Computed values

According to r2SCAN meta-GGA, AgAlTi (space group P6_3/mmc, no. 194) (on the lattice of TiPdAl) has a density of states within about 0.2 eV of the Fermi level of 0.760 states/eV per atom. According to DFT (PBEsol), SiTa2 (space group I4/mcm, no. 140) (+2.4% uniaxial strain along [100]) has a density of states within about 0.2 eV of the Fermi level of 0.556 states/eV per atom, an energy relative to the unstrained cell of 6.486 meV/atom and a uniaxial stress, positive in tension of 5.603 GPa. At the TPSS level, RuRh3 (space group Cmmm) shows a density of states within about 0.2 eV of the Fermi level of 1.215 states/eV per atom and a mean Fermi velocity of 4.900 10⁵ m/s. According to HSE06 hybrid DFT, AlCa2Ge (space group Cmcm, no. 63) has a density of states within about 0.2 eV of the Fermi level of 0.410 states/eV per atom. According to DFT-LDA, Al3CuRh2 (space group P3m1, no. 156) has a density of states within about 0.2 eV of the Fermi level of 0.539 states/eV per atom. At the r2SCAN meta-GGA level, Fe7Ga (space group I4/mmm, no. 139) (-1.5% biaxial strain in the (110) plane) shows a density of states within about 0.2 eV of the Fermi level of 0.490 states/eV per atom, a spin polarisation near the Fermi level of -36.59 %, a largest spin moment on one atom of 2.703 μB, an energy relative to the unstrained cell of 1.649 meV/atom and a mean in-plane stress, positive in tension of -1.947 GPa. According to DFT (PBEsol), AgSn (space group Pmma, no. 51) (on the lattice of AgAl) has a density of states within about 0.2 eV of the Fermi level of 0.315 states/eV per atom, a mean Fermi velocity of 10.62 10⁵ m/s, a Drude plasma energy (mean over directions) of 9.090 eV and a resistivity times mean free path, ρλ (mean over directions) of 8.041 10⁻¹⁶ Ω m². At the DFT-LDA level, Hf3Si2 (space group P4/mbm) (-1% biaxial strain in the (001) plane) shows a density of states within about 0.2 eV of the Fermi level of 0.715 states/eV per atom. According to r2SCAN meta-GGA, fluorite-type O2Pb has a density of states within about 0.2 eV of the Fermi level of 0.244 states/eV per atom, a mean Fermi velocity of 2.128 10⁵ m/s and an energy relative to the Pnnm structure of 119.9 meV/atom. At the r2SCAN+SOC level, BaLaCu2Ge2 (space group P4mm) shows a density of states within about 0.2 eV of the Fermi level of 0.417 states/eV per atom. According to HSE06 hybrid DFT, AlPt2Sc (space group P6_3/mmc, no. 194) (on the lattice of ScPt2Sn) has a density of states within about 0.2 eV of the Fermi level of 0.550 states/eV per atom. At the OFR2 level, Mn2N (space group P6_3/mmc, no. 194) (+3.6% biaxial strain in the (0001) plane) shows a density of states within about 0.2 eV of the Fermi level of 0.792 states/eV per atom, an energy relative to the unstrained cell of 39.04 meV/atom and a mean in-plane stress, positive in tension of 20.30 GPa. According to HSE12s, Ge2Mn3Sn (space group P6/mmm, no. 191) (remark: doubtful: it relaxed to a cell whose proportions differ from the given one's by over 8%) has a density of states within about 0.2 eV of the Fermi level of 0.296 states/eV per atom, a spin polarisation near the Fermi level of 22.33 % and a largest spin moment on one atom of 4.426 μB. At the rVV10 level, PtS2Se2Ti (space group P-3m1, no. 164) (at 3 GPa) shows a density of states within about 0.2 eV of the Fermi level of 0.240 states/eV per atom. At the DFT (PBEsol) level, Ba2CoSn (space group R3m, no. 160) shows a density of states within about 0.2 eV of the Fermi level of 1.104 states/eV per atom, a mean Fermi velocity of 1.884 10⁵ m/s, a spin polarisation near the Fermi level of -22.23 %, a shear modulus (Hill average) of 4.36 GPa, a Young's modulus (Hill average) of 11.95 GPa and an elastic constant C11 of 37.93 GPa. According to r2SCAN meta-GGA, C4SiTaV2 (space group P3m1, no. 156) (-2% biaxial strain in the (10-10) plane) has a density of states within about 0.2 eV of the Fermi level of 0.569 states/eV per atom, an energy relative to the unstrained cell of 11.48 meV/atom and a mean in-plane stress, positive in tension of -7.938 GPa. At the r2SCAN meta-GGA level, Sc3C (space group P63/mcm) shows a density of states within about 0.2 eV of the Fermi level of 1.481 states/eV per atom. According to DFT (PBEsol), CdCs2F6Na (space group Fm-3m, no. 225) (+3.6% biaxial strain in the (001) plane) has a density of states within about 0.2 eV of the Fermi level of 0.872 states/eV per atom, an energy relative to the unstrained cell of 8.461 meV/atom and a mean in-plane stress, positive in tension of 1.976 GPa. At the DFT (PBEsol) level, Ag2HfPt (space group I4/mmm, no. 139) shows a density of states within about 0.2 eV of the Fermi level of 0.462 states/eV per atom, a mean Fermi velocity of 4.102 10⁵ m/s, a shear modulus (Hill average) of 53.31 GPa, a Young's modulus (Hill average) of 144.7 GPa, an elastic constant C11 of 225.5 GPa and an elastic constant C12 of 180.6 GPa. According to DFT (PBEsol), Mo2RhPt (space group Pmmm) has a density of states within about 0.2 eV of the Fermi level of 0.762 states/eV per atom, a mean Fermi velocity of 4.302 10⁵ m/s, a shear modulus (Hill average) of 164.3 GPa, a Young's modulus (Hill average) of 416.6 GPa, a Poisson's ratio (Hill average) of 0.268 and a longitudinal speed of sound in a polycrystal of 6.094 km/s. According to r2SCAN+rVV10, Al2In (space group Pmmn, no. 59) has a density of states within about 0.2 eV of the Fermi level of 0.431 states/eV per atom. According to mBEEF, CGe6Si (space group P3m1, no. 156) has a density of states within about 0.2 eV of the Fermi level of 0.063 states/eV per atom. At the HSE06 hybrid DFT level, Ru2Si (space group Fm-3m, no. 225) shows a density of states within about 0.2 eV of the Fermi level of 0.799 states/eV per atom and a mean Fermi velocity of 6.537 10⁵ m/s. At the HISS level, CaPtCN (space group P4/nmm) (on the lattice of CaNiCN) shows a density of states within about 0.2 eV of the Fermi level of 0.137 states/eV per atom. According to DFT-LDA, NiSi2 (space group Fm-3m, no. 225) (+2.4% biaxial strain in the (111) plane) has a density of states within about 0.2 eV of the Fermi level of 0.312 states/eV per atom, a mean Fermi velocity of 6.733 10⁵ m/s, a Drude plasma energy (mean over directions) of 5.819 eV, a Drude plasma energy (in the basal plane) of 5.960 eV, a Drude plasma energy (along c) of 5.527 eV and a resistivity times mean free path, ρλ (mean over directions) of 11.90 10⁻¹⁶ Ω m². In experiments on unstrained NiSi2 (Fm-3m), the plasma energy is 4.6 eV (Drude fit to optical constants). In experiments on unstrained NiSi2 (Fm-3m), the plasma energy is 4.6 eV. At the DFT-LDA level, Na2MnO2 (space group P-3m1) shows a density of states within about 0.2 eV of the Fermi level of 0.535 states/eV per atom, a spin polarisation near the Fermi level of 69.78 % and a largest spin moment on one atom of 3.684 μB. At the AM05 level, Co2AgAl (space group P3m1) (+2% uniaxial strain along [1-100], other dimensions held) shows a density of states within about 0.2 eV of the Fermi level of 0.826 states/eV per atom, a mean Fermi velocity of 2.888 10⁵ m/s, a spin polarisation near the Fermi level of -50.80 % and a largest spin moment on one atom of 1.827 μB. At the r2SCAN meta-GGA level, AlMo2N4Ti (space group P3m1, no. 156) shows a density of states within about 0.2 eV of the Fermi level of 0.397 states/eV per atom. According to AM05, MnMo3 (space group Cmmm, no. 65) has a density of states within about 0.2 eV of the Fermi level of 0.777 states/eV per atom, a mean Fermi velocity of 4.654 10⁵ m/s, a spin polarisation near the Fermi level of 24.15 % and a largest spin moment on one atom of 1.731 μB. According to optB88-vdW, CrMgTi2 (space group P4/mmm, no. 123) (on the lattice of MgTi2Mo) has a density of states within about 0.2 eV of the Fermi level of 1.192 states/eV per atom and a mean Fermi velocity of 2.057 10⁵ m/s. At the DFT (PBEsol) level, BaAl4Ge2Si (space group P4/mmm) shows a density of states within about 0.2 eV of the Fermi level of 0.381 states/eV per atom, a shear modulus (Hill average) of 14.70 GPa, a Young's modulus (Hill average) of 40.08 GPa, an elastic constant C11 of 71.72 GPa, an elastic constant C12 of 41.05 GPa and an elastic constant C13 of 37.03 GPa. At the DFT (PBEsol) level, AlSnZr2 (space group I4/mmm, no. 139) shows a density of states within about 0.2 eV of the Fermi level of 0.581 states/eV per atom, a mean Fermi velocity of 5.680 10⁵ m/s, a shear modulus (Hill average) of 29.46 GPa, a Young's modulus (Hill average) of 81.16 GPa, an elastic constant C11 of 121.5 GPa and an elastic constant C12 of 120.5 GPa.